Benchmark for alpha-CO

Density: calculated: HSE06+D3 1.055 g/cm³; rev-vdW-DF2 1.104 g/cm³ | expt.: 1.05 g/cm³ (solid, corrected to 0 K); 1.028 g/cm³ (α, 21 K)
Highest zone-center phonon (calculated without LO-TO splitting): calculated: vdW-DF3-opt2 2116 cm⁻¹; LDA 2212 cm⁻¹; PET-OMat-S+D3(BJ) (machine-learned potential) 2132 cm⁻¹; r2SCAN+D3(BJ) 2192 cm⁻¹; HSE06+D3 2235 cm⁻¹ | expt.: 2139 cm⁻¹ (Raman scattering)
C12: calculated: rev-vdW-DF2 3.89 GPa; PBEsol+D3 7.05 GPa; r2SCAN+rVV10 4.33 GPa; optPBE-vdW 4.73 GPa; LDA 11.62 GPa; BEEF-vdW 4.91 GPa; PET-MAD-S 1.6+D3(BJ) (machine-learned potential) 2.58 GPa; HSE06+D3 3.21 GPa; r2SCAN+D3(BJ) 3.67 GPa | expt.: 1.44 GPa (α, 61 K, ultrasonic)